Simulation summary

Within GFN1-xTB (tight binding), WRu8 (space group I4/mmm) is found to have a volume of 14 Å³ per atom.
Within HSE06+D3, gamma-InSe (+1.2% biaxial strain in the (10-10) plane) is found to have a calculated smallest direct gap of 1.232 eV, an energy relative to the unstrained cell of 1.150 meV/atom and a mean in-plane stress, positive in tension of 0.522 GPa. Experimentally, unstrained InSe (rhombohedral, R3m) has a smallest direct gap of 1.35 eV.
monoclinic Ba₂GeSe₂S₂ (space group P2₁/m) (on the lattice of Ba2SiSe2S2) was studied in HSE06, where its mean distance to the nearest neighbour equals 2.506 Å and its mean distance from the Ge site to its 4 nearest neighbours equals 2.271 Å.
Ag2GeS3 (space group Cmc21) (-2.4% uniaxial strain along [010]) was studied in PBEsol, where its calculated band gap equals 0.3 eV. As measured, unstrained Ag2GeS3 (Cmc21) has a band gap of 1.98 eV (optical absorption edge).
Within r2SCAN, orthorhombic In₂AlSb₃ (space group Imm2) (remark: without LO-TO splitting) is found to have a top optical phonon of 303 cm⁻¹.
Within PBEsol, monoclinic C₄H₁₀Cl₂N₆O₄Zn (space group P2₁/c) (at 2 GPa) is found to have a lowest optical phonon at the zone centre (negative if imaginary) of 45.22 cm⁻¹, a mean electronic relative permittivity of 3.022 and a long-wavelength refractive index (mean over directions) of 1.738.
tetragonal Pd₈Ge (space group I4/mmm) was studied in PBEsol, where its energy of formation equals -0.2 eV per atom.
GeSiC2 (space group R3m) was studied in rev-vdW-DF2, where its energy of formation equals 0.6 eV per atom.
monoclinic CdSO₄ (space group C2/c) was studied in WC, where its calculated smallest direct gap equals 3.498 eV.
orthorhombic Nb₅Ir₇ (space group Pmm2) (+2.4% biaxial strain in the (001) plane) was studied in LDA, where its density of states within about 0.4 eV of the Fermi level equals 0.876 states/eV per atom.
Be2CuGaTe4 (space group I-42m) was studied in HSE06, where its bulk modulus equals 56 GPa.
rhombohedral Co₃Ni₃In₂ (space group R3m) was studied in PBEsol, where its net moment equals 0.6 μB per atom.